In experiments on CuLa3O2S3 (Pnma), the volume is 19.20 Å³/atom (diffraction). rVV10 gives CuLa3O2S3 (Pnma, orthorhombic) an average volume per atom of 19.8 Å3/atom.
r²SCAN+rVV10 gives zinc aluminate spinel (Fd-3m, cubic) (remark: the highest polar mode's) a TO phonon frequency at Γ of 663 1/cm.
In the lab, BaO (Fm-3m) shows a band gap of 3.9 eV. BEEF-vdW gives rock-salt baria (Fm-3m, cubic) a calculated E_gap of 2.30 eV.
PBE+D3 predicts that orthorhombic barium dibromide (Pnma, orthorhombic) has a calculated E_gap of 4.28 eV.
HSE06, corrected for spin-orbit coupling predicts that hafnium indium carbide MAX phase (P63/mmc, hexagonal) has an E_form of -0.81 eV/atom.
In the lab, HgCl (I4/mmm) shows a formation enthalpy of -265.4 kJ/mol for Hg2Cl2 (298 K). PET-OMATPES (a learned potential that was trained on r²SCAN), at its own relaxed structure and not DFT's gives HgCl (I4/mmm) an E_form of -0.68 eV/atom.
Experimentally, CuInTe2 (I-42d) has a formation enthalpy of -107.1 kJ/mol. vdW-DF-cx predicts that copper indium ditelluride (I-42d, tetragonal) has an E_form of -0.19 eV/atom.
optB88-vdW gives bismuth manganese trioxide (C2/c, monoclinic) an E_form of -1.64 eV/atom.
Experimentally, NiHoSb (F-43m) has a volume of 20.74 Å³/atom (diffraction). vdW-DF2 gives half-Heusler NiHoSb an average volume per atom of 23.0 Å3/atom.
In the lab, Mn2P2O7 (C2/m) shows a refractive index of 1.695 (at 589 nm). revPBE+D3 predicts that thortveitite-type manganous pyrophosphate (C2/m, monoclinic) (remark: D3 may have made this false; of the electrons alone, at long wavelengths) has a refractive index n of 1.85 and a refractive index anisotropy (Δn) of 0.0583.
Experiment gives NiS2 (Pa-3) an ordered moment of 1.17 μB (for Ni). HSE06 gives pyrite-type NiS2 (Pa-3) a spin moment at the Ni site of 1.52 μB.
In the lab, MgCs2Ge3Se8 (P212121) shows a = 7.663, b = 12.724, c = 17.772 Å (293 K, diffraction, on the paper's own axes). SCAN gives MgCs2Ge3Se8 (P212121, orthorhombic) an a of 7.721 Å, a b-axis length of 13.001 Å and a lattice constant c of 17.946 Å.